DFT results

HSE06@PBE predicts that GaAl3N4 (Cm) (-2.25% (001) biaxial strain, out-of-plane dimension fixed) has a calculated minimum direct band gap of 5.248 eV. Experimentally, GaAl3N4 (alloy, P63mc) has a band gap of 5.2 eV (film, doped, 295 K, photoluminescence).
MACE-MPA-0 (machine-learned potential) gives ZrGe3Si2N8 (Pm) a bulk elastic modulus of 163 GPa.
DFT-PBE gives Sc2PbHfO6 (R-3) (pressurized to 3 GPa) (remark: doubtful) an electron effective mass of 0.78 m₀.
vdW-DF-cx gives Sn2BiTaO6 (R-3) (in the unit cell of Pb2BiTaO6) a direction-averaged hole mass m_h (harmonic mean) of 0.551 m₀.